First-principles data

formula  symmetry  case  method  result  observed
HfZr2TiN4  Imma  Imma order with 46% unlike pairs  PBE  formation energy -1.73 eV per atom  -
tetragonal AgInMo2O8  I-4  under an applied pressure of 20 GPa  HSE06@PBE  calculated band gap 2.05 eV  AgInMo2O8 (phase not stated): optical gap 2.25 eV (powder, nanostructure, hydrothermal nanosheets, UV-vis diffuse reflectance)
cubic perovskite CaO3Sn  -  -  HSE06@PBE  calculated band gap 3.06 eV  CaO3Sn (Pnma): band gap 4.4 eV (powder, diffuse reflectance)
orthorhombic GeO4Si  Cmmm  -  PBE  volume 8.9 Å³ per atom  -
ZrTi3O8  Cm  +3% uniaxial strain along [100]  PET-MAD-S 1.6+D3(BJ) (machine-learned potential)  volume 12.1 Å³ per atom  -
Y2VPO8  I-4m2  -3% biaxial strain in the (001) plane, other dimensions held  B3LYP  calculated band gap 4.95 eV  -
cubic Al4PSb3  P-43m  uniaxial [111] strain of +3%  PBEsol  electron effective mass 0.20 electron masses  -
rhombohedral Al2In2N5Sc  R3m  -  PBE  volume 13.6 Å³ per atom  -